DFT results

orthorhombic CaH2 by PBEsol (remark: without LO-TO splitting) -> highest optical phonon frequency at Γ 1140 cm⁻¹
Fe4Co3Pd (Im-3m) by PBEsol (remark: without LO-TO splitting) -> highest optical phonon frequency at Γ 326 cm⁻¹
AlGa2P2Sb (#156) by PBE (remark: without LO-TO splitting) -> highest optical phonon frequency at Γ 413 cm⁻¹
anti-K2NiF4-type Ca4P2O, +2.25% biaxial strain in (110), no Poisson relaxation by LDA (remark: without LO-TO splitting) -> highest optical phonon frequency at Γ 455 cm⁻¹
B2 AlRu (#221) by BLYP (remark: without LO-TO splitting) -> highest optical phonon frequency at Γ 273 cm⁻¹
ordered CsPbCl1.5I1.5 (#115) by PBE (remark: without LO-TO splitting) -> highest optical phonon frequency at Γ 188 cm⁻¹
AlNaSi (#129), +1.5% (001) biaxial strain by PET-OMat-S (machine-learned potential) (remark: without LO-TO splitting) -> highest optical phonon frequency at Γ 368 cm⁻¹
LiCdPO4 (I-4), -1.6% biaxial strain in the (110) plane by PBE (remark: without LO-TO splitting) -> highest optical phonon frequency at Γ 973 cm⁻¹
CdAu2Pt4Li (#47) by PET-MAD-S 1.6 (machine-learned potential) (remark: without LO-TO splitting) -> highest optical phonon frequency at Γ 395 cm⁻¹
W2Se3O, freestanding sheet by PET-OMAD-S (machine-learned potential) (remark: without LO-TO splitting) -> highest optical phonon frequency at Γ 539 cm⁻¹
FeLiN (#186) by MACE-MPA-0 (machine-learned potential) (remark: doubtful: it relaxed to a cell whose proportions differ from the given one's by over 8%; without LO-TO splitting) -> highest optical phonon frequency at Γ 436 cm⁻¹
ZnSiN2 (#156), at 4.5 gigapascals by PBE (remark: without LO-TO splitting) -> highest optical phonon frequency at Γ 1008 cm⁻¹
ordered CdIn0.5Ga1.5O4 (#166) by MACE-MPA-0 (machine-learned potential) (remark: without LO-TO splitting) -> highest optical phonon frequency at Γ 636 cm⁻¹
4H-ZnSe by PBEsol (remark: without LO-TO splitting) -> highest optical phonon frequency at Γ 237 cm⁻¹; vs lab value: ZnSe (zinc blende, F-43m): highest zone-centre phonon 205 cm⁻¹ (powder, 300 K, Raman scattering)
PbCdSSe (#160), with the lattice vectors of MgPbSSe by SevenNet-0 (machine-learned potential) (remark: without LO-TO splitting) -> highest optical phonon frequency at Γ 223 cm⁻¹
4H-Ge (P63/mmc) by PBE (remark: without LO-TO splitting) -> highest optical phonon frequency at Γ 279 cm⁻¹; vs lab value: Ge (diamond, Fd-3m): highest zone-centre phonon 300.6 cm⁻¹ (Raman)
Sn4MgBa3O12 (#25) by rigid-ion Morse (force field) (remark: without LO-TO splitting) -> highest optical phonon frequency at Γ 846 cm⁻¹
AlBNAs (P-6m2), on the lattice of AlBNP by rVV10 (remark: without LO-TO splitting) -> highest optical phonon frequency at Γ 1026 cm⁻¹
InB6P2Sb5 (R3m) by MACE-MPA-0 (machine-learned potential) (remark: without LO-TO splitting) -> highest optical phonon frequency at Γ 572 cm⁻¹
PbNaLi2 (#225) by revPBE (remark: without LO-TO splitting) -> highest optical phonon frequency at Γ 257 cm⁻¹
beta-SbO2 (C2/c), -1.5% uniaxial strain along [100] by PBEsol (remark: without LO-TO splitting) -> highest optical phonon frequency at Γ 759 cm⁻¹
Y3TlP4 (Pm-3m) by PET-MAD-S 1.6 (machine-learned potential) (remark: without LO-TO splitting) -> highest optical phonon frequency at Γ 258 cm⁻¹
ordered SrHf0.5Ti0.5O3 (#225) by PBEsol (remark: without LO-TO splitting) -> highest optical phonon frequency at Γ 855 cm⁻¹
CdO (Fm-3m), +1.6% uniaxial strain along [110], other dimensions held by PET-OMat-S (machine-learned potential) (remark: without LO-TO splitting) -> highest optical phonon frequency at Γ 232 cm⁻¹; vs lab value: unstrained CdO (rocksalt, Fm-3m): highest zone-centre phonon 262 cm⁻¹ (infrared measurements)